First-principles data

A15 V3Si (Pm-3n), Mo substituting for Si, 1 in 8 / rMS-RPBEl / density of states within about 0.4 eV of the Fermi level 1.086 states/eV per atom
SrCa2Ga2 (I4/mmm, #139), (100) surface, 12.1 Å thick film / HSEsol / work function 2.87 eV
hafnium diantimonide (HfSb2) (I4/mcm, #140) / r2SCAN meta-GGA / density of states within about 0.4 eV of the Fermi level 0.282 states/eV per atom
Ta4FeRh (P4/mcc, #124) / HSE06 hybrid DFT / density of states within about 0.4 eV of the Fermi level 0.653 states/eV per atom
Sc2NbB6 (P6/mmm), C substituting for B, 8.33% C / DFT (PBEsol) (remark: doubtful: the average over energy may be far from the value at the Fermi level itself, and can even change the other way) / density of states within about 0.4 eV of the Fermi level 0.121 states/eV per atom
Ca2AuN (Cmcm, #63), (110) surface, 6.8 Å thick film / r2SCAN+D4 / ionization energy 2.55 eV
SrNbNO2 (I4cm, #108), (100) surface, 11.1 Å thick film / DFT (PBEsol) / computed smallest direct gap 1.671 eV; vs measured: bulk SrNbNO2 (alloy, I4/mcm): band gap = 1.9 eV (optical absorption edge)
Cu2Al (I4_1/amd, #141), (001) surface, 5.6 Å thick film / HISS / density of states within about 0.2 eV of the Fermi level 0.325 states/eV per atom
Ca3MgO8 (R-3, #148) / HSE06 hybrid DFT / computed band gap 5.60 eV
Hf3ZrS5Se3 (P3m1) / HSE06+D3(BJ) / computed widest gap near the Fermi level 0.805 eV / computed gap between filled and empty levels 0.805 eV
Ga3NPSb (P3m1, #156), (11-20) surface, 3.7 Å thick film / r2SCAN meta-GGA / mean distance to the nearest neighbour 2.142 Å / distance between the film's outermost nuclei 3.064 Å / shortest distance between two atoms 1.878 Å
ordered Hg0.4Zn0.6Te (Cm, #8) / HSE06 hybrid DFT / formation energy -0.48 eV per atom
Ta5Nb2Co6 (R-3m, #166), (10-11) surface, 8.4 Å thick film / r2SCAN meta-GGA / mean distance to the nearest neighbour 2.494 Å / distance between the film's outermost nuclei 7.609 Å / shortest distance between two atoms 2.368 Å
V3Al (P4/mmm, #123), tantalum-on-vanadium substitution (9-fold site), 16.7% Ta-doped / optB88-vdW / density of states within about 0.4 eV of the Fermi level 0.861 states/eV per atom
Rb2AgAuH6 (I4/mmm, #139) / MS-PBEl / hole mass (harmonic mean over directions) 0.479 m_e
Ag3Cu2 (I4/mmm) / optPBE-vdW / density of states within about 0.2 eV of the Fermi level 0.287 states/eV per atom
WPt2 (Immm), Si substituting for W, 1 in 9 / AM05 (remark: doubtful: it includes the strain energy of another functional's geometry) / substitution energy 0.29 eV
RuPt2 (I4/mmm, #139) / OFR2 / density of states within about 0.2 eV of the Fermi level 1.418 states/eV per atom / mean Fermi velocity 3.940 10⁵ m/s
GaAl5P5As (Pm, #6), germanium-on-phosphorus substitution (site 3 of 5), substituted fraction x = 1/10 / HSE06 hybrid DFT / computed widest gap near the Fermi level 1.045 eV / computed gap between filled and empty levels 0.000 eV
ordered Sn0.25Si0.75 (P-4m2, #115), neutral tin-on-silicon antisite (site 3 of 5), 24 atoms/cell / DFT (PBEsol) / computed gap between filled and empty levels 0.000 eV
WAlO4 (Cmmm, #65), (100) surface, 15.9 Å thick film / optB86b-vdW / density of states within about 0.2 eV of the Fermi level 0.147 states/eV per atom
ScIn6AlN8 (C2/m, #12), lead-on-indium substitution (site 2 of 3), substituted fraction x = 1/12 / TASK / computed gap between filled and empty levels 0.000 eV
RbAuS2 (P4/mbm) / PET-MAD-S 1.6 (machine-learned potential) / bulk modulus 29 GPa
Fe3Pt, slab model of the (100) surface, thickness ≈ 7 Å, Mn substituted for the outermost Fe / HSE06 hybrid DFT / density of states within about 0.2 eV of the Fermi level 0.290 states/eV per atom / spin polarisation near the Fermi level -5.24 % / largest spin moment on one atom 4.279 μB